rock-salt InN (Fm-3m) by DFT (PBE) -> volume 13.2 Å³ per atom [experiment: InN (P63mc): volume = 15.39 Å³/atom (diffraction)]
Mn7ZnO12 (R-3) by PBE+U -> formation energy -1.85 eV per atom
MgNiZn (Imma, orthorhombic), pressure: 3 GPa by DFT (PBEsol) -> longest distance from Ni to its first shell of neighbours 2.881 Å, change in volume -2.578 %
W$_2$MoIrO$_8$ (Cmm2, orthorhombic) by DFT (PBEsol) -> volume 11.0 Å³ per atom
HfSi$_5$C$_5$Sn (P3m1, trigonal) by DFT (PBE) (remark: doubtful) -> density of states within about 0.4 eV of the Fermi level 0.194 states/eV per atom
antifluorite dimagnesium stannide by MACE-MPA-0 (machine-learned potential) -> volume 25.9 Å³ per atom [experiment: volume = 25.73 Å³/atom (diffraction)]
ordered CuS$_{0.5}$Se$_{0.5}$ (P3m1, trigonal) by PET-OMat-S (machine-learned potential) (remark: without LO-TO splitting) -> highest zone-center phonon frequency 336 cm⁻¹
EuSnO$_2$Cl$_2$ (P4mm, tetragonal) by DFT (PBEsol) -> net magnetic moment 1.06 μB per atom
ordered Mg$_{0.25}$Cd$_{0.5}$Zn$_{0.25}$S (P3m1, trigonal) by mBJ -> calculated smallest direct gap 2.969 eV
SnSi6C7 (I-4m2), +1% biaxial strain in the (001) plane by DFT (PBE) -> lattice constant a 3.193 Å, lattice constant c 31.25 Å, density 3.871 g/cm³, mean distance to the nearest neighbour 1.932 Å, shortest distance from C to its first shell of neighbours 1.901 Å, longest distance from C to its first shell of neighbours 2.136 Å
ordered Sn$_{0.5}$Ge$_{0.5}$Se (P2$_1$/m, monoclinic) by SCAN -> hole mass (harmonic mean over directions) 0.242 m_e
Ni$_7$Ge$_2$Si$_2$ (P3m1, trigonal), pressure: 2 GPa by DFT (PBEsol) -> density of states within about 0.4 eV of the Fermi level 0.505 states/eV per atom
VPtSi (F$\bar{4}$3m, cubic), at the lattice parameters of VNiSi by DFT (PBE) -> net magnetic moment 0.26 μB per atom
Li$_2$VBiO$_6$ (R3, rhombohedral) by MACE-MPA-0 (machine-learned potential) -> bulk modulus 72 GPa
TbCo2Ge (Pnma) by DFT (PBE) -> volume 15.9 Å³ per atom
MgZn$_2$S$_3$ (P3m1, trigonal) by DFT (PBEsol) (remark: without LO-TO splitting) -> highest zone-center phonon frequency 379 cm⁻¹
GaAlB2N4 (P3m1) by DFT-LDA (remark: doubtful) -> mean electron effective mass 0.50 electron masses
SnSiGe2 (R3m) by DFT (PBEsol) -> lattice constant a 4.121 Å, lattice constant c 20.26 Å, density 4.882 g/cm³, mean distance to the nearest neighbour 2.464 Å, shortest distance from Ge to its first shell of neighbours 2.396 Å, longest distance from Ge to its first shell of neighbours 2.644 Å
alpha-quartz silicon(IV) oxide by PBEsol+D3 -> formation energy -2.85 eV per atom [experiment: formation enthalpy = -911 kJ/mol (α quartz, 298.15 K)]
AuAlSe$_2$ (Pmn2$_1$, orthorhombic), uniaxial [100] strain of -1.2% by PBE0@PBE (remark: doubtful: the step to a band edge, which was taken from another method's bands, may not hold here) -> calculated band gap 1.57 eV
Ba$_3$Zr$_2$SnO$_9$ (P4/mmm, tetragonal), pressure: 4 GPa by DFT (PBE) -> volume 14.6 Å³ per atom
ordered CuIn$_{0.5}$Al$_{0.5}$O$_2$ (P$\bar{3}$m1, trigonal) by WC -> mean electron effective mass 0.49 electron masses
lanthanum ditelluride (P4/nmm, tetragonal) by rVV10 -> density of states within about 0.4 eV of the Fermi level 0.211 states/eV per atom
bcc scandium by revPBE -> volume 25.4 Å³ per atom [experiment: Sc (P63/mmc): volume = 25.00 Å³/atom (diffraction)]